First-principles data

With PET-OMAD-S (machine-learned potential), we obtain for hexagonal ZrAuAl intermetallic (P63/mmc, no. 194) (uniaxial strain ε = -1.5% along [11-20]) an energy relative to the unstrained cell of 2.091 meV/atom and a uniaxial stress, positive in tension of -2.503 GPa.

With r2SCAN+D3(BJ), we obtain for tetragonal LiCa2PO (P4/mmm, no. 123) a hole mass (harmonic mean over directions) of 0.225 m_e.

With SevenNet-l3i5 (machine-learned potential), we obtain for orthorhombic MgIn2Ru3Ir3Sn3 (Imm2, no. 44) a transverse speed of sound in a polycrystal of 1.137 km/s and an elastic Debye temperature of 150.5 K.

With r2SCAN, we obtain for hexagonal Al3NP2 (P63mc, no. 186) (P = 7.5 GPa) (remark: without LO-TO splitting) a highest zone-center phonon frequency of 794 cm-1.

Calculations on hexagonal potassium zinc arsenide KZnAs (P63/mmc, no. 194) with r2SCANh yield a volume of 26 Å³/atom. In the lab, KZnAs (P63/mmc) shows a volume of 26.43 Å³/atom (diffraction).

Calculations on hexagonal molybdenum gallium boride MoGaB4 (P6/mmm, no. 191) with rSCAN yield a density of states within about 0.2 eV of the Fermi level of 0.362 states/eV per atom.

Calculations on orthorhombic Ag2CuSn intermetallic (Amm2, no. 38) with r2SCAN (remark: doubtful) yield a mean Fermi velocity of 10.78 10⁵ m/s.

Calculations on cubic Rh7Al intermetallic (Fm-3m, no. 225) with HSE06 yield a bulk modulus of 273 GPa.

With r2SCAN, we obtain for cubic TiFeCoIn intermetallic (F-43m, no. 216) an elastic constant C44 of 110.2 GPa, a Poisson's ratio (Hill average) of 0.263, a longitudinal speed of sound in a polycrystal of 6.205 km/s, a transverse speed of sound in a polycrystal of 3.518 km/s and an elastic Debye temperature of 488.3 K.

Calculations on rhombohedral potassium gold fluoride KAuF6 (R-3, no. 148) with vdW-DF-C09 yield an elastic Debye temperature of 238.8 K.

With HSE06, we obtain for NbPtPd4 (P2/m) a volume of 15 Å³/atom.

With SevenNet-0+D3(BJ) (machine-learned potential), we obtain for alpha-KrF2 (P = 2 GPa) (remark: without LO-TO splitting) a highest zone-center phonon frequency of 487 cm-1.

Calculations on tetragonal Al2TeSe4 (I4/m, no. 87) (-1% (001) biaxial strain) with PBEsol yield a lowest optical phonon at the zone centre (negative if imaginary) of 93.79 cm⁻¹, a mean lattice thermal conductivity at 300 K of 4.336 W/(m K), a lattice thermal conductivity across the c axis at 300 K of 3.731 W/(m K), a lattice thermal conductivity along the c axis at 300 K of 5.546 W/(m K) and a mean lattice thermal conductivity at 300 K with a single isotope of each element of 4.455 W/(m K).

With r2SCAN, we obtain for Ba2SrAs2 (P-3m1) (+1.5% biaxial strain in the (0001) plane, other dimensions held) an energy relative to the unstrained cell of 4.157 meV/atom and a mean in-plane stress, positive in tension of 1.178 GPa.

With SevenNet-0 (machine-learned potential), we obtain for In3N2P (P3m1) (+1% uniaxial strain along [11-20]) a lowest optical phonon at the zone centre (negative if imaginary) of 18.38 cm⁻¹.

With HISS+SOC, we obtain for monoclinic Cu2HgSnSe3Te (Cm, no. 8) (-1% (010) biaxial strain) (remark: doubtful) a computed band gap of 0.5 eV.

With AM05+U, we obtain for Gd3ScO (Pm-3m) (at 3 GPa) (remark: not the ground state) a net magnetic moment of 4.4 μB/atom.

With PBEsol, we obtain for tetragonal beryllium copper chloride BeCu2Cl4 (I-42m, no. 121) a static dielectric constant of 6.

Calculations on trigonal ordered GaP0.75As0.25 (P3m1, no. 156) (-0.5% (11-20) biaxial strain) with PBEsol yield a lowest optical phonon at the zone centre (negative if imaginary) of 53.74 cm⁻¹.

Calculations on monoclinic ZnHfS2O (Cc, no. 9) with PBEsol yield a hole mass (harmonic mean over directions) of 0.547 m_e, a shear modulus (Hill average) of 46.28 GPa, a Young's modulus (Hill average) of 122.5 GPa, a highest zone-centre vibration of the computed cell of 667.2 cm⁻¹, a Poisson's ratio (Hill average) of 0.323 and a longitudinal speed of sound in a polycrystal of 5.304 km/s.

Calculations on orthorhombic TiSi3C4 (Pmm2, no. 25) ((001)-plane biaxial strain: +1%, cell clamped out of plane) with r2SCAN yield a lowest optical phonon at the zone centre (negative if imaginary) of 208.2 cm⁻¹, a mean electronic relative permittivity of 9.214 and a long-wavelength refractive index (mean over directions) of 3.035.

Calculations on hexagonal scandium niobium boride ScNb2B6 (P6/mmm, no. 191) with PET-OMAD-S (machine-learned potential) yield a bulk modulus of 235 GPa.

With PET-OMat-S (machine-learned potential), we obtain for tetragonal MgMnCo2 intermetallic (P4/mmm, no. 123) (-2.25% (001) biaxial strain) a lowest optical phonon at the zone centre (negative if imaginary) of 189.1 cm⁻¹.

Calculations on SrMgAgSi2 (I-4m2) with r2SCAN yield a resistivity times mean free path, ρλ (along c) of 23.66 10⁻¹⁶ Ω m².